Calculations on C6H6O4 (P21, No. 4) (under an applied pressure of 4 GPa) with r2SCANh yield a calculated minimum direct energy gap of 4.097 eV.
Calculations on MgLi2SiS4 (I-42m, No. 121) with r2SCAN-L yield a calculated minimum direct energy gap of 3.692 eV.
Calculations on Ge4SSe2Te (Pm, No. 6) (+3% shear deformation between [010] and [100]) with hybrid DFT (HSE06) yield a calculated minimum direct energy gap of 1.165 eV.
Calculations on Cs2GeCl3Br (I4mm, No. 107) (lattice parameters set to Cs2SnCl3Br values) with B3LYP yield a calculated minimum direct energy gap of 3.151 eV.
Calculations on C32H34N2O2Te2 (P-1, No. 2) with r2SCAN+D3(BJ) yield a calculated minimum direct energy gap of 0.865 eV.
With vdW-DF3-opt2, we obtain for Zn2PN3 (Cmc21) a calculated minimum direct energy gap of 3.391 eV.
Calculations on Pb4SnS5 (R-3m, No. 166) with GW (G0W0@r2SCAN) yield a calculated minimum direct energy gap of 0.435 eV.
Calculations on Ag2HfTeO6 (R3, No. 146) with hybrid DFT (HSE06) yield a calculated minimum direct energy gap of 2.556 eV and a median optical transition energy of 10.48 eV.
Calculations on RbAu2PSe4 (I222, No. 23) (+2.25% biaxial strain in (001), no Poisson relaxation) with hybrid DFT (HSE06) yield a calculated minimum direct energy gap of 2.402 eV, a hole eff. mass (directional harmonic avg.) of 0.757 mₑ, an E_strain of 4.089 meV per atom and an average of the two in-plane principal stresses (tension taken as positive) of 0.908 GPa.
Calculations on MgAgInTe3 (Cm, No. 8) with hybrid DFT (HSE06) yield a calculated minimum direct energy gap of 1.216 eV.
Calculations on C2H8MgN2O4S2 (P21/c, No. 14) with HSE06+D3 yield a calculated minimum direct energy gap of 5.503 eV.
Calculations on Cs2AgCoCl6 (P-3m1, No. 164) (lattice parameters set to Rb2AgCoCl6 values) with B3LYP yield a calculated minimum direct energy gap of 2.809 eV.
With GW (G0W0@HSE06), we obtain for Cs2Pt4SeS5 (Cm) a calculated minimum direct energy gap of 2.533 eV.
In the lab, ZnSe (P63mc) shows a band gap of 2.8 eV (wurtzite). With hybrid DFT (HSE06), we obtain for wurtzite ZnSe (P63mc, No. 186) (starting prototype: wurtzite) a calculated minimum direct energy gap of 2.475 eV.
Calculations on Ga2SeSTe (Cc, No. 9) (+3% shear deformation between [010] and [001]) with B1WC yield a calculated minimum direct energy gap of 2.775 eV and a median optical transition energy of 5.955 eV.
In experiments on unstrained TaNO (C2/m), the smallest direct gap is 2.59 eV (powder, optical). Calculations on γ-TaNO ((100) biaxial strain, ε = -1.6%) with DFT (PBEsol) yield a calculated minimum direct energy gap of 2.342 eV.
Calculations on In4Hf2SnO12 (P1) with hybrid DFT (HSE06) yield a calculated minimum direct energy gap of 3.772 eV.
With DFT (r2SCAN), we obtain for HfTi3Si2C6 (P3m1, No. 156) (under uniaxial strain of +0.8% in the [11-20] direction) a calculated minimum direct energy gap of 1.065 eV.
Calculations on Mg2CdZnS4 (Cm, No. 8) with hybrid DFT (HSE06) yield a calculated minimum direct energy gap of 3.251 eV.
Experimentally, unstrained Na2FeC5N6H4O3 (Pnnm) has an optical gap of 2.5 eV (single crystal, along c, 100 K, polarized absorption). With DFT (LDA), we obtain for Na2FeC5N6H4O3 (Pnnm, No. 58) (-3% biaxial strain in (001), no Poisson relaxation) a calculated minimum direct energy gap of 2.311 eV.
Experiment gives BaSe (NaCl type, Fm-3m) a smallest direct gap of 3.66 eV (single crystal, 2 K, direct gap at X point). With hybrid DFT (HSE06), we obtain for BaSe (P63/mmc, No. 194) a calculated minimum direct energy gap of 2.828 eV.
With hybrid DFT (HSE06), we obtain for InGa6As7 (R3m) (-2.4% biaxial strain in the (0001) plane) a calculated minimum direct energy gap of 1.014 eV.
With TM, we obtain for In7GaSe4S4 (P3m1) (-1.5% biaxial strain in the (0001) plane) a calculated minimum direct energy gap of 1.052 eV.
Calculations on HfSiO4 (F-43m, No. 216) with hybrid DFT (HSE06) yield a calculated minimum direct energy gap of 6.286 eV.